| Formula | Symmetry | System | Functional | Remark | Result | experimental value |
|---|---|---|---|---|---|---|
| InAuO₂ | #194 | - | PBEsol | - | volume 14.6 Å³/atom | - |
| Hf4SnC2As | P-6m2 | - | MACE-MPA-0 (machine-learned potential) | - | elastic constant C44 112.9 GPa; Poisson's ratio (Hill average) 0.256; longitudinal speed of sound in a polycrystal 4.963 km/s; transverse speed of sound in a polycrystal 2.843 km/s; elastic Debye temperature 368.3 K | - |
| BaSn₂ | #227 | - | r2SCAN | - | formation energy -0.57 eV/atom | - |
| HfPtS₄ | #164 | under biaxial strain of -2% in the (0001) plane | optB88-vdW | without LO-TO splitting | highest zone-center phonon 341 cm-1 | - |
| BaS3 | Aea2 | - | PBEsol | - | lowest optical phonon at the zone centre (negative if imaginary) 45.72 cm⁻¹ | - |
| TaNb₂Au₆ | #166 | at 4 GPa | r2SCAN | - | lowest optical phonon at the zone centre (negative if imaginary) 53.03 cm⁻¹ | - |
| GaSb-I | - | +2.25% shear deformation between [110] and [001] | PBE0 | - | theoretical band gap 1.27 eV | unstrained GaSb (F-43m): band gap 0.8 eV (80 K, optical absorption edge) |
| Sr₄GeS₅ | #139 | - | WC | - | formation energy -1.92 eV/atom | - |
| OsGaTl | #107 | - | PET-OMat-S (machine-learned potential) | - | volume 18.4 Å³/atom | - |
| Nb₂CoNi₃Si₄ | #21 | - | PBEsol | - | volume 12.6 Å³/atom | - |
| HfZrNbN₂ | #160 | - | PBEsol | - | bulk modulus 239 GPa | - |
| YScIn₂N₄ | #123 | under biaxial strain of +1.2% in the (001) plane | revM11 | - | theoretical smallest direct gap 5.981 eV | - |